First-principles data

TiSnSe4 [P21/m] was studied in DFT-LDA, where its volume equals 23.2 Å³ per atom.
Within r²SCAN, rock-salt KBr [Fm-3m] is found to have a volume of 36.1 Å³ per atom. Measurements on KBr (Fm-3m) find a volume of 35.94 Å³/atom (diffraction).
ordered Hf0.75Zr0.25Se2 [P2/m] was studied in PBE+D3(BJ), where its volume equals 24.2 Å³ per atom.
ordered Ta0.5Nb1.5VN3 [P-62m] was studied in GGA-PBE, where its volume equals 10.2 Å³ per atom.